First-principles data

* cinnabar-type CdTe in P3₂21: MACE-MPA-0+D3(BJ) (machine-learned potential) elastic modulus C44 18.57 GPa, ν_VRH 0.337, aggregate compressional wave velocity VP 3.325 km s⁻¹, vt (polycrystal) 1.648 km s⁻¹, θD^el 175.9 K [expt.: CdTe (zincblende, F-43m): Poisson's ratio = 0.41, longitudinal speed of sound = 3.4 km/s (300 K), transverse speed of sound = 1.7 km/s (300 K), Debye temperature = 160 K (calorimetric, low-temperature limit)]
* TiTaNbC₃ in Pm, shear strain of +1.5% between the [001] and [100] directions: r2SCAN meta-GGA calculated electronic band gap 0.00 eV
* Ni₃Cu₃Sn₂ in Pm, -3% equibiaxial strain in (001): PET-OMat-S (machine-learned potential) mean atomic volume 13.3 A^3/atom
* AlB5P6 in P-6m2: revPBE+D3(BJ) heat of formation 0.41 eV atom⁻¹
* ordered CoGe₀.₂₅Si₀.₇₅ in R3, +2% equibiaxial strain in (101̄0): GFN1-xTB (tight binding) mean atomic volume 11.8 A^3/atom
* RuCoNiSi₆ in Imm2, -0.5% equibiaxial strain in (001): PET-OMat-S (machine-learned potential) mean atomic volume 13.8 A^3/atom
* Co₂S₃O₈ in C2/c: PBE+U net spin moment 0.00 μ_B/atom
* CdCoGaO₄ in Pnma: PBE+U mean atomic volume 10.2 A^3/atom
* KF in Fm3̄m, +1.5% strain applied along the [111] axis: DFT-LDA calculated minimum direct band gap 6.347 eV [expt.: unstrained KF (NaCl structure, Fm-3m): band gap = 10.72 eV]
* Bi₂RuAlO₆ in P4/mmm: SevenNet-l3i5 (machine-learned potential) heat of formation -1.32 eV atom⁻¹
* ZnO in Fm3̄m, lattice parameters set to NiO values: SevenNet-l3i5 (machine-learned potential) GH 79.24 GPa, E_VRH 214.4 GPa, elastic modulus C11 355.8 GPa, elastic modulus C12 185.8 GPa, elastic modulus C44 75.59 GPa, ν_VRH 0.353 [expt.: unstrained ZnO (P63mc): shear modulus = 44.3 GPa, Young's modulus = 123 GPa (298 K, isotropic average from single-crystal elastic constants); unstrained ZnO (hexagonal, P63mc): Poisson's ratio = 0.358 (293 K, polycrystal average from single-crystal data)]
* CdTiO₃ in R3c: PBE+U mean atomic volume 11.6 A^3/atom [expt.: CdTiO3 (Pna21): volume = 11.03 Å³/atom (diffraction)]
* cubic SrF₂ in Fm3̄m: r2SCAN meta-GGA (remark: without LO-TO splitting) highest optical phonon frequency at Γ 290 1/cm [expt.: highest zone-centre phonon = 383 cm⁻¹ (fluorite, 300 K)]
* LuTe₃, two-dimensional (2D) nanosheet: DFT (PBEsol) DOS near EF (about ±0.2 eV) 0.327 states/eV per atom
* Hf₂Nb₃N₅ in R3̄m: PET-MAD-S 1.6 (machine-learned potential) bulk modulus B0 231 GPa
* TiSi₅C₆ in R3: PET-OMAD-S (machine-learned potential) heat of formation -0.18 eV atom⁻¹